## B2 RuGa (Pm-3m)
PBEsol results
stiffness matrix element C44: 125.2 GPa
Poisson's ratio (Voigt–Reuss–Hill average): 0.304
longitudinal wave velocity of the polycrystalline aggregate: 5.870 km/s
aggregate shear-wave velocity V_S: 3.117 km/s
Debye characteristic temperature from elastic data: 436.9 K

## rock salt gallium arsenide (Fm-3m, cubic)
GFN1-xTB (tight binding) results
cell volume per atom: 20 A^3/atom
experimental value: GaAs (F-43m): volume = 22.59 Å³/atom (diffraction)